Simulation summary

Within DSH, Rb$_{2}$KRhCl$_{6}$ (P$\bar{3}$m1, trigonal) is found to have a theoretical largest E$_{g}$ near the Fermi energy of 6.683 eV and a theoretical occupied-unoccupied gap of 6.683 eV.
A neutral Y vacancy in scheelite-type YVO4 (I41/a) (24-atom cell) was studied in PBEsol+SOC, where its cell spin magnetic moment equals 2.999 Bohr magnetons, its maximum atom-resolved spin moment equals 0.368 Bohr magnetons and its maximum absolute site-resolved orbital moment m$_{orb}$ equals 0.002 Bohr magnetons.
Within r²SCAN, Rb$_{2}$AgTaS$_{4}$ (Fddd, orthorhombic) is found to have a volume per atom of 30.3 Å³ per atom. As measured, it has a volume of 29.64 Å³/atom (diffraction).
A (100) slab of TaCo$_{2}$Ni (thickness ~9 Å, Ru replacing the outermost Co atoms) was studied in HSE06, where its mean density of states in a window of roughly ±0.2 eV centred on E$_{F}$ equals 0.396 states/eV per atom, its DOS spin polarization near E$_{F}$ equals -17.97 % and its maximum atom-resolved spin moment equals 1.839 Bohr magnetons.
Ca5Ag4Zn (P4/mmm) was studied in LDA, where its mean density of states in a window of roughly ±0.2 eV centred on E$_{F}$ equals 0.747 states/eV per atom.
Mg substituting for Si (site 3 of 4) in SiGe (R3) (1 in 24) was studied in HSE06, where its theoretical largest E$_{g}$ near the Fermi energy equals 0.594 eV and its theoretical occupied-unoccupied gap equals 0.000 eV. As measured, Si0.5Ge0.5 (alloy, amorphous) has an optical gap of 1.43 eV (film, hydrogenated a-Si,Ge:H, about 50 at.% Ge, magnetron sputtered, Tauc plot).
BaAg$_{2}$GeS$_{4}$ (I222, orthorhombic) was studied in r2SCANh, where its theoretical largest E$_{g}$ near the Fermi energy equals 1.681 eV and its theoretical occupied-unoccupied gap equals 1.681 eV. Experimentally, BaAg2GeS4 (I-42m) has a band gap of 2.02 eV (powder, UV-Vis-NIR diffuse reflectance).
Within optB88-vdW, the Hf$_{2}$ZrRhAu$_{2}$Al$_{3}$(010) surface (Amm2, orthorhombic) (film 11.6 angstroms in thickness) is found to have a mean density of states in a window of roughly ±0.2 eV centred on E$_{F}$ of 0.567 states/eV per atom.
Within r2SCAN+SOC, the Nb$_{6}$Mo(100) surface (C2/m, monoclinic) (film 15.3 angstroms in thickness) is found to have a theoretical band gap of 0.00 eV.
Within BEEF-vdW, Ir$_{2}$Cu$_{3}$Al$_{3}$ (P3m1, trigonal) is found to have a mean density of states in a window of roughly ±0.2 eV centred on E$_{F}$ of 0.332 states/eV per atom.
Substitutional Sn on the In site (Sn$_\text{In}$) in InPS$_{2}$Se$_{2}$ (P1, triclinic) (1 out of 6) was studied in HSE06 (remark: doubtful: it includes the strain energy of another functional's geometry), where its substitution energy equals 1.60 eV.
Substitutional Mn on the Ir site (Mn$_\text{Ir}$) in EuIrAl$_{4}$Si$_{2}$ (P4/mmm, tetragonal) (1 out of 4) was studied in HSE06 (remark: doubtful: the result may owe much to the strain of another method's geometry), where its mean density of states in a window of roughly ±0.4 eV centred on E$_{F}$ equals 0.208 states/eV per atom, its DOS spin polarization near E$_{F}$ equals -4.04 % and its cell spin magnetic moment equals 30 Bohr magnetons.